formula, symmetry, system, method, result, expt.
MAX-phase AlTi2N, -, -2% uniaxial strain along [1-100], PBEsol, density of electronic states g(E) within roughly 0.2 eV on either side of the Fermi level 0.457 states/eV per atom; elastic strain energy 4.955 meV atom⁻¹; uniaxial stress σ (positive in tension) -6.158 GPa, -
monoclinic Ga2S5, C2/m, -, r2SCAN+D3(BJ), crystal density 3.341 g/cc; average nearest-neighbour interatomic distance 2.269 angstrom; lattice constant a 11.95 angstrom; lattice parameter b 3.554 angstrom; c 8.635 angstrom; β angle of the conventional unit cell 125.6 degrees, -
Sr2Sb2O2S3, C2/m, -, GW (G₀W₀@r2SCAN), calculated E_g (direct) 2.056 eV, "Sr2Sb2O2S3 (P21/c): band gap = 2.44 eV (powder, diffuse reflectance)"
InGa2AlP4, P-42m, +0.5% biaxial strain in the (001) plane, HSE06, calculated E_g (direct) 2.173 eV, -